First-principles data

NdMn6Pb6 [Immm] / DFT-PBE / ΔEf 0.23 eV/atom
CuSbTe2O8 [Pm] / DFT-PBEsol / mass density 4.860 g/cm3 / avg. NN distance rNN 1.902 angstrom / a 4.101 angstrom / lattice constant b 7.057 angstrom / c-axis lattice parameter 6.815 angstrom
ZnGeO2 [Pnma] / r2SCAN+rVV10 / calculated Eg^dir 1.511 eV
KLaRu2O6 [P4/mmm], -2.4% uniaxial strain along [001] / SevenNet-0 (machine-learned potential) / average volume per atom 12.5 Å3/atom
NaCrO2 [C2/m], +2.25% shear strain between [010] and [001] / DFT-PBE / net spin moment 0.00 μB/atom
HfSnO4 [Cmmm], +3% biaxial strain in the (001) plane, other dimensions held / HSE06@PBE / calculated Eg^dir 3.713 eV
In2GaAl3N3As3 [Cm] / SevenNet-l3i5 (machine-learned potential) / wavenumber of the lowest-lying optical phonon at the Brillouin zone centre (negative if imaginary) 70.05 cm⁻¹
AlSe, isolated sheet, using the GaSe cell parameters / DFT-PBEsol / directionally averaged hole effective mass (harmonic mean) 2.563 m_e
HfNb3Si4 [Pm], under uniaxial strain of +2.4% in the [100] direction / DFT-PBE / a 5.222 angstrom / lattice constant b 3.737 angstrom / c-axis lattice parameter 6.599 angstrom / mass density 7.345 g/cm3 / avg. NN distance rNN 2.538 angstrom / shortest bond length from Hf to its first coordination sphere 2.672 angstrom
hexagonal close-packed Ir, -1% (0001) biaxial strain / DFT-r2SCAN / calculated band gap 0.00 eV; vs experiment: unstrained Ir (fcc, Fm-3m): band gap 0 eV (a metal, no gap)
SnSi2Ge3 [P3m1], under uniaxial strain of +0.5% in the [0001] direction / DFT-r2SCAN / calculated Eg^dir 0.183 eV
HfZrCN [P2/m], input structure: variant 1 in space group P2/m / DFT-PBEsol / minimum pair distance r_min around Zr sites 2.285 angstrom
WSnMo2Te8 [P3m1] / DFT (LDA) / average volume per atom 25.4 Å3/atom
WSTe [P-6m2], under uniaxial strain of +1% in the [1-100] direction / PET-OMat-S+D3(BJ) (machine-learned potential) / average volume per atom 20.8 Å3/atom
Cd4SnSiO8 [C2/m] / DFT-PBEsol (remark: doubtful) / directionally averaged hole effective mass (harmonic mean) 1.643 m_e
ScTeCl, sheet / DFT-PBE / ionization potential (IP) 6.96 eV
Co2RuPtSi8 [Pmm2] / DFT-PBE / average volume per atom 14.2 Å3/atom
CuAl7 [P-6m2] / PET-OMat-S (machine-learned potential) / ΔEf 0.00 eV/atom
HfNiSi2 [P4/mmm] / DFT-PBEsol / mass density 8.776 g/cm3 / avg. NN distance rNN 2.678 angstrom / a 3.873 angstrom / c-axis lattice parameter 3.700 angstrom / average nearest-neighbor distance at the 12-coordinate Hf site 2.698 angstrom
L12 Pd3Sn [Pm-3m] / DFT-PBEsol / average volume per atom 15.7 Å3/atom; vs experiment: volume 15.61 Å³/atom (diffraction)
WS3 [Pm-3m] / GFN1-xTB (tight binding) / average volume per atom 25.4 Å3/atom
cubic Ti2C, +1% (001) biaxial strain / DFT-PBEsol / average volume per atom 13.1 Å3/atom
BaSrZr2O6 [Amm2] / SCAN (remark: doubtful: it includes the strain energy of another functional's geometry) / ΔEf -3.66 eV/atom
fluorite-type PtAl2 [Fm-3m], +1% (001) biaxial strain / DFT (LDA) / mean density of states in a window of roughly ±0.2 eV centred on EF 0.396 states/eV per atom / Fermi velocity averaged over the Fermi surface 9.823 10⁵ m/s